DFT results

* Co$_{2}$FeAl in Fm$\bar{3}$m, cubic, -2% biaxial strain in the (001) plane: GGA-PBEsol density of states within about 0.2 eV of the Fermi level 0.307 states/eV per atom, mean Fermi velocity 5.490 10⁵ m/s, spin polarisation near the Fermi level 40.00 %, largest spin moment on one atom 2.709 μB, energy relative to the unstrained cell 7.478 meV/atom, mean in-plane stress, positive in tension -5.503 GPa; vs experiment: CoFe0.5Al0.5 (Pm-3m): ordered moment 2.68 μB (film, 10 nm, for Fe, 300 K, XMCD sum rules)